Ba₂CdH₆ (space group I4/mmm)
functional: DFT-HSE06
theoretical largest gap near EF: 2.214 eV
theoretical E_LUMO − E_HOMO: 2.214 eV

In₂Al₄P₅Sb (space group Cm), neutral H interstitial defect (Hᵢ), calculated in a cell of 36 atoms
functional: DFT-PBEsol
theoretical largest gap near EF: 0.789 eV
theoretical E_LUMO − E_HOMO: 0.000 eV

Cd₅ZnO₆ (space group C2/m), Bi substitutional on Cd (Bi_{Cd}) (site 2 of 3), 20% Bi doping
functional: DFT-r2SCAN
theoretical largest gap near EF: 1.653 eV
theoretical E_LUMO − E_HOMO: 0.000 eV
measured: Cd5ZnO6 (alloy, Fm-3m): band gap = 1.09 eV (film, ARPES)

orthorhombic CuGeO₃, Nb substitutional on Ge (Nb_{Ge}), 1-in-6 replacement
functional: HSE12s
remark: not the ground state; doubtful: the moment doesn't fit the electron count, so bands are partly filled on this k-mesh
theoretical largest gap near EF: 4.107 eV
theoretical E_LUMO − E_HOMO: 0.000 eV
cell spin magnetic moment: 5.5 μB
maximum local spin moment: 0.833 μB
measured: undoped CuGeO3 (Pmma): optical gap = 3.5 eV (roughly, at an unstated temperature, from the absorption edge)